Simulation summary

[LDA] cubic ZrO2, under 4 GPa pressure (remark: without LO-TO splitting): maximum zone-center phonon frequency (no LO-TO splitting) = 601 cm^-1; vs lab value: ZrO2 (monoclinic, P21/c) at ambient pressure: highest zone-centre phonon = 753 cm⁻¹ (powder, Raman spectroscopy)
[r2SCAN] α-Ti, +1.5% uniaxial strain parallel to [1-100]: density of states N(E) averaged over approximately E_F ± 0.2 eV = 0.922 states/eV per atom, E_strain = 1.677 meV/atom, tension-positive uniaxial stress = 2.056 GPa